Computed values

Formula & Symmetry & System & observed & Theory & Volume [Å³ per atom] \\
\hline
NaC9H7O7 & P-1 & -1% uniaxial strain along [001] & unstrained NaC9H7O7 (P-1): volume = 10.08 Å³/atom (296 K, diffraction) & r2SCAN+D3(BJ) & 9.6 \\